Computed values

formula & symmetry & system & experiment & theory & calculated energy gap [eV] \\
\hline
trigonal Zn$_2$MgO$_3$ & P$\bar{3}$m1 & - & Zn2MgO3 (alloy, P63mc): band gap = 3.99 eV (film, optical transmission) & PBE0 & 4.38 \\
hexagonal NaAgLiSb & P6$_3$mc & +0.5% (0001) biaxial strain & - & PBEsol0 & 1.05 \\
trigonal Al$_2$AsSb & P3m1 & - & - & SCAN & 0.67 \\
tetragonal Cd$_4$Cu$_4$As$_3$P & I4mm & - & - & HISS & 0.00 \\
1T-HfS2 & P-3m1 & - & band gap = 1.96 eV (n-type) & rev-vdW-DF2 & 0.91 \\
cubic HgNi & Pm$\bar{3}$m & cell parameters taken from AuNi & - & r2SCAN+SOC & 0.00 \\
orthorhombic Li$_3$Sc$_3$Ag$_3$Al$_2$Ga & Imm2 & - & - & LDA & 0.00 \\
tetragonal calcium molybdate (CaMoO$_4$) & I4$_1$/amd & - & CaMoO4 (I41/a): band gap = 3.87 eV (powder, optical band gap) & PBEsol & 3.75 \\
Cd2ZrO4 & Pbam & - & - & M06 & 3.60 \\
Cu2GeSTe2 & Imm2 & +1.5% uniaxial strain along [001] & - & r²SCAN & 0.00 \\
monoclinic Ba$_2$CN$_2$Br$_2$ & C2/m & - & - & DD-RSH-CAM+SOC & 6.40 \\
orthorhombic SnSiO$_4$ & Cmmm & uniaxial [001] strain of +2%, laterally clamped & - & HSE06 & 3.83 \\